Simulation summary

Calculations on cubic HfMo2 (No. 227) with GGA-PBEsol yield a density ρ of 11.69 g/cm³, an average nearest-neighbour interatomic distance of 2.802 Å, a unit-cell edge length a of 7.495 Å and an average Mo-site bond length (6 nearest neighbors) of 2.650 Å. In experiments on it, a = 7.56 Å (C15 Cu2Mg type). In experiments on HfMo2 (phase not stated), the density is 11.5 g/cm³ (approximate).
Calculations on monoclinic Sr2CP2Cl2 (No. 12) (-3% biaxial strain in the (001) plane) with PET-OMat-S+D3(BJ) (machine-learned potential) (remark: without LO-TO splitting) yield a highest phonon wavenumber at q = 0 (without LO–TO splitting) of 1315 cm-1.
With PET-OMat-S (machine-learned potential), we obtain for orthorhombic Mn3Ni3Ge2 (No. 38) a GH of 60.28 GPa, an isotropic Young's modulus in the Voigt–Reuss–Hill (VRH) scheme of 148.8 GPa, a νH of 0.235, a longitudinal acoustic velocity (polycrystalline average) of 4.512 km s⁻¹, a transverse sound velocity vt of the polycrystalline aggregate of 2.657 km s⁻¹ and a Debye temperature from elastic constants of 384.9 K.
Calculations on TaMoS4 (P-6m2) (-1.2% biaxial strain in the (0001) plane) with PBE+D3(BJ) yield an εzz (z normal to the (0001) plane) of 0.300 %.
With PBEsol+U, we obtain for cubic STO (No. 221) a calculated band gap Eg of 2.09 eV. Measurements on it find a band gap of 3.2 eV (cubic perovskite).
With MACE-MPA-0 (machine-learned potential), we obtain for monoclinic In2GaAlN4 (No. 6) (+1% biaxial strain in the (010) plane) a strain energy Es of 2.289 meV atom⁻¹ and an average of the two in-plane principal stresses (tension taken as positive) of 2.731 GPa.
Calculations on NaCl-type cadmium selenide with GGA-PBEsol yield a νH of 0.314, a longitudinal acoustic velocity (polycrystalline average) of 3.986 km s⁻¹, a transverse sound velocity vt of the polycrystalline aggregate of 2.074 km s⁻¹ and a Debye temperature from elastic constants of 245.2 K. Experimentally, CdSe (P63mc) has a Poisson's ratio of 0.37, a longitudinal speed of sound of 3.86 km/s (300 K) and a Debye temperature of 181 K. Experimentally, CdSe (hexagonal, class 6mm, P63mc) has a transverse speed of sound of 1540 m/s, or 1.54 km/s (piezoelectrically stiffened shear mode v4D).
With LDA, we obtain for AgInNF (P3m1) a calculated band gap Eg of 0.00 eV.
Calculations on orthorhombic PtNi3 (No. 65) with GGA-PBEsol yield a density of states N(E) averaged over approximately EF ± 0.2 eV of 1.602 states/eV per atom, a Fermi velocity averaged over the Fermi surface of 2.405 10⁵ m/s, a spin polarization near the Fermi level of -67.58 %, a largest local spin magnetic moment μ_spin of 0.753 Bohr magnetons, an intraband plasma frequency ωp (isotropic average) of 6.216 eV and a ρ0λ averaged over transport directions of 4.982 10⁻¹⁶ Ω m².
Calculations on tetragonal Pb5STe4 (No. 139) (at 1.5 GPa) with GGA-PBE yield a harmonic average of the effective mass of holes over crystal directions of 0.128 m_e.
Calculations on orthorhombic LaTaN2O (No. 69) with HSE06@PBE yield a calculated band gap Eg of 1.84 eV. When LaTaN2O (perovskite) is measured, the optical gap is 2.0 eV (powder, 298 K, diffuse reflectance onset).
With GGA-PBEsol, we obtain for orthorhombic tantala (No. 55) (-2% biaxial strain in the (001) plane) a static dielectric constant ε0 of 12.9. In the lab, unstrained Ta2O5 (phase not stated) shows a static permittivity of 26 (approximate).
With MACE-MPA-0 (machine-learned potential), we obtain for tetragonal In2TeSe (No. 123) a cell volume per atom of 26.4 Å³/atom.
Calculations on HfSSe (C2/m) (at 4.5 GPa) with rev-vdW-DF2 yield a cell volume per atom of 21.6 Å³/atom.
With r²SCAN+D3(BJ), we obtain for TiPt3SSe7 (Pm) (+2.4% uniaxial strain along [010]) a density of states N(E) averaged over approximately EF ± 0.4 eV of 0.183 states/eV per atom, a strain energy Es of 4.776 meV atom⁻¹ and a stress along the uniaxial loading direction (positive for tension) of 2.948 GPa.
Calculations on SrIn2Al2 (Imm2) with SevenNet-l3i5 (machine-learned potential) yield a heat of formation of -0.24 eV per atom.
With AM05, we obtain for face-centered cubic gold a DOS at EF of 0.276 states/eV per atom, a Fermi velocity averaged over the Fermi surface of 13.81 10⁵ m/s, an elastic stiffness constant C11 of 178.1 GPa and an elastic stiffness constant C12 of 157.0 GPa. In experiments on it, the C11 is 194 GPa (single crystal) and the C12 is 161 GPa.
Calculations on CdMn3S4 (P-3m1) (at 1.5 GPa) with SevenNet-l3i5 (machine-learned potential) yield a cell volume per atom of 17.5 Å³/atom.
Calculations on orthorhombic KNa2VO3 (No. 62) with r²SCAN yield a magnetic moment of 0.00 μ_B/atom.
With GGA-PBE, we obtain for BiTiAl2O6 (R3) a density of states N(E) averaged over approximately EF ± 0.2 eV of 0.528 states/eV per atom, a spin polarization near the Fermi level of 99.93 % and a largest local spin magnetic moment μ_spin of 0.682 Bohr magnetons.
With GGA-PBE, we obtain for ScTaO4 (P-4m2) a calculated direct gap Eg,dir of 3.149 eV.
Calculations on GaSe (P-6m2) (+1.2% uniaxial strain along [11-20]) with PBE+D3(BJ) yield a cell volume per atom of 24.6 Å³/atom. As measured, unstrained GaSe (P-6m2) has a volume of 24.14 Å³/atom (diffraction).
With GGA-PBEsol, we obtain for MoSi2-type Au2Al (No. 139) (at 12 GPa) a calculated band gap Eg of 0.00 eV. In the lab, Au2Al (phase not stated) at ambient pressure shows a band gap of 0 eV (metallic, no gap).
With GGA-PBE, we obtain for rhombohedral LiHSbNbO6 (No. 146) (remark: doubtful) a harmonic average of the effective mass of holes over crystal directions of 2.071 m_e.